Simulation summary

monoclinic CaFeIrC2 (space group Cm, #8) was studied in r²SCAN, where its max. atomic-sphere spin moment ms equals 1.09 μB.

Within r²SCAN, tetragonal FeRu (space group P4/mmm, #123) is found to have a max. atomic-sphere spin moment ms of 3.18 μB.

Within r²SCAN, tetragonal WMn3Ni12 (space group P4/mmm, #123) is found to have a max. atomic-sphere spin moment ms of 3.65 μB.

Within r²SCAN, tetragonal NiRuRhPt (space group I-4m2, #119) is found to have a max. atomic-sphere spin moment ms of 0.48 μB.

rhombohedral CsRhF6 (space group R-3, #148) was studied in r²SCAN, where its max. atomic-sphere spin moment ms equals 1.01 μB.

tetragonal Mg4MnTe5 (space group I-4, #82) was studied in r2SCAN+rVV10, where its max. atomic-sphere spin moment ms equals 4.41 μB.

CsCrP2S7 (space group C2) was studied in r²SCAN, where its max. atomic-sphere spin moment ms equals 2.73 μB.

orthorhombic ordered CrAs0.75P0.25 (space group Pmm2, #25) was studied in r²SCAN, where its max. atomic-sphere spin moment ms equals 2.74 μB and its altermagnetic stabilisation energy, min E_other − min EAM equals -4.7 meV per magnetic atom.

Within r²SCAN, rhombohedral LiCa3OsO6 (space group R-3c, #167) is found to have a max. atomic-sphere spin moment ms of 1.32 μB, an average spin splitting in the highest 1 eV of occupied states of 0.006 eV, a splitting between spin-up and spin-down bands averaged over the bottom 1 eV of empty states of 0.006 eV and an altermagnetic stabilisation energy, min E_other − min EAM of 14 meV per magnetic atom. As measured, it has an ordered moment of 2.2 μB (for Os, neutron powder diffraction).

Within r²SCAN, tetragonal TiMnAl6 (space group P4/mmm, #123) is found to have a max. atomic-sphere spin moment ms of 2.67 μB.

Within r²SCAN, tetragonal Sc6AgAl2 (space group P4_2/mnm, #136) is found to have a max. atomic-sphere spin moment ms of 0.23 μB and an altermagnetic stabilisation energy, min E_other − min EAM of -9.1 meV per magnetic atom.

Within r²SCAN, orthorhombic La5Fe2Al3 (space group Cmcm, #63) is found to have a max. atomic-sphere spin moment ms of 2.43 μB and an altermagnetic stabilisation energy, min E_other − min EAM of -5.0 meV per magnetic atom.